DFT results

## ordered UAs0.5P0.5 (space group No. 166)
PBEsol results
energy to lift an f electron into the empty bands, in the Hubbard-I limit: 3.8 eV

## alpha-CuAlCl4
r²SCAN results
volume: 25 Å³/atom
experimental value: CuAlCl4 (Pna21): volume 25.06 Å³/atom (293 K, diffraction)

## Mn1 O4 Rb2 (space group No. 12)
r2SCAN+U results
formation energy: -1.7 eV/atom

## Al1 B2 Ti2 (space group No. 187)
PBE results
shear modulus: 137 GPa
Young's modulus: 318 GPa

## ordered Rb0.875Li0.125C6Cl (space group No. 6)
r2SCAN+rVV10 results
formation energy: -0.5 eV/atom

## Be1 Cr2 O7 (space group No. 84), spin polarisation off
r2SCAN+U results
volume: 25 Å³/atom

## Ir1 Tc1 W2 (space group No. 25), (111) slab
r²SCAN results
surface energy: 2.9 J/m2

## F5 Fe1 Tl3 (space group No. 63)
r2SCAN+U results
density: 7.18 g/cm³
energy above competing phases: 81 meV/atom